{"compound": "corundum-type Cr2O3", "method": "r2SCAN+D4", "elastic constant C33 [GPa]": 363, "elastic constant C44 [GPa]": 159, "elastic constant C66 [GPa]": 108, "lab value": "C33 = 362 GPa (eskolaite, 298 K), C44 = 159 GPa (single crystal)"}